At the PET-OMAD-S+D3(BJ) (machine-learned potential) level, AgTaS3 (R3c) shows a volume per atom of 18.9 A^3/atom. Experiment gives AgTaS3 (Cmc21) a volume of 18.39 Å³/atom (diffraction). At the rSCAN level, HfO6Si2 (C222, orthorhombic) shows a volume per atom of 16.7 A^3/atom. According to PET-OMat-S (machine-learned potential), BBe2F2KO3 (R-3c, rhombohedral) has a volume per atom of 12.5 A^3/atom. Experiment gives it a volume of 11.77 Å³/atom (298 K, diffraction). At the LDA level, copper aluminum oxide (P4mm, tetragonal) shows a volume per atom of 10.1 A^3/atom. Experimentally, CuAlO2 (R-3m) has a volume of 10.04 Å³/atom (diffraction). At the MACE-MPA-0 (machine-learned potential) level, NiPtSi2 (Pm, monoclinic) shows a volume per atom of 13.8 A^3/atom. According to MS2, CGaLi (P6_3/mmc, hexagonal) has a volume per atom of 12.5 A^3/atom. At the PET-OMAD-S (machine-learned potential) level, lutetium nickel borocarbide (I4/mmm, tetragonal) (under biaxial strain of +1.2% in the (110) plane) shows a volume per atom of 10.4 A^3/atom. At the PET-OMAD-S (machine-learned potential) level, LiNbS3 (R3c) (+0.5% biaxial strain in the (0001) plane) shows a volume per atom of 18.9 A^3/atom. At the PBE level, Al4GaP5 (Imm2, orthorhombic) (+0.5% [010] uniaxial strain) shows a volume per atom of 20.9 A^3/atom. According to PBE, C15 V2Zr has a volume per atom of 16.6 A^3/atom. In experiments on it, the volume is 17.15 Å³/atom (diffraction). At the PET-MAD-S 1.6 (machine-learned potential) level, NaLi2F3 (P2/m) (-1% biaxial strain in the (010) plane) shows a volume per atom of 9.5 A^3/atom. According to WC, LiNa5S6 (Amm2, orthorhombic) (under biaxial strain of +0.8% in the (010) plane) has a volume per atom of 21.7 A^3/atom. At the rev-vdW-DF2 level, ZnSn2GeO4 (Cm) (at 2 GPa) shows a volume per atom of 14.6 A^3/atom. At the MACE-MPA-0 (machine-learned potential) level, GaInTe2 (I222, orthorhombic) (under biaxial strain of +2% in the (010) plane) shows a volume per atom of 31.9 A^3/atom. According to PBE, TiW2Al (Fm-3m) has a volume per atom of 15.7 A^3/atom. According to PBE, Co2Mn2N (Cmmm, orthorhombic) (+0.5% [100] uniaxial strain) has a volume per atom of 10.5 A^3/atom.